First-principles data

akimotoite (MgSiO3) (space group R-3); PBE; volume: 9.0 Å³ per atom; vs experiment: volume 8.75 Å³/atom (diffraction)
Ir1 Si1 V1 (space group F-43m, #216); LDA; bulk modulus: 225 GPa